Calculations on AlIrTa in Imma with optPBE-vdW yield a mean atomic volume of 16 Å³/atom.
Calculations on CuYNa2I5Br in P1 with DFT-HSE06 yield a mean atomic volume of 38 Å³/atom.
With PET-OMat-S (machine-learned potential), we obtain for Rh3Ir in P-6m2 a mean atomic volume of 14 Å³/atom.
With DFT-PBEsol, we obtain for Sn2GeSiO8 in C2/m a mean atomic volume of 10 Å³/atom.
With PBEsol+D3, we obtain for SbH in Aem2 a mean atomic volume of 19 Å³/atom.
Calculations on CdCaBr2 in R-3m with MS-PBEl (remark: doubtful: it relaxed to a cell whose proportions differ from the given one's by over 8%) yield a mean atomic volume of 51 Å³/atom.
With DFT-r2SCAN, we obtain for CuAgSrSi2 in I-4m2 a mean atomic volume of 19 Å³/atom.
With N12, we obtain for InIrTiMg in F-43m a mean atomic volume of 16 Å³/atom.
With rVV10, we obtain for BaIr2Sb2 in I4/mmm a mean atomic volume of 26 Å³/atom.
Calculations on SrBaLi2Sb2 in P-3m1 with AM05 yield a mean atomic volume of 29 Å³/atom.
With PET-OMAD-S (machine-learned potential), we obtain for half-Heusler NiLuSb in F-43m (P = 8 GPa) a mean atomic volume of 19 Å³/atom. Measurements on NiLuSb (F-43m) at ambient pressure find a volume of 20.04 Å³/atom (diffraction).
Calculations on SrCaTe2 in R3m with PET-MAD-S 1.6+D3(BJ) (machine-learned potential) yield a mean atomic volume of 35 Å³/atom.
With DFT-PBEsol, we obtain for ZnNiPt2 in Cmmm a mean atomic volume of 13 Å³/atom.
With PET-OMat-S+D3(BJ) (machine-learned potential), we obtain for CdGePBi in I212121 a mean atomic volume of 28 Å³/atom.
With HSEsol+SOC, we obtain for MgPt3 in Cmmm a mean atomic volume of 15 Å³/atom. Experimentally, MgPt3 (P4/mmm) has a volume of 14.00 Å³/atom (diffraction).
Calculations on NiPtLaSi in R3m with DFT-PBEsol yield a mean atomic volume of 18 Å³/atom.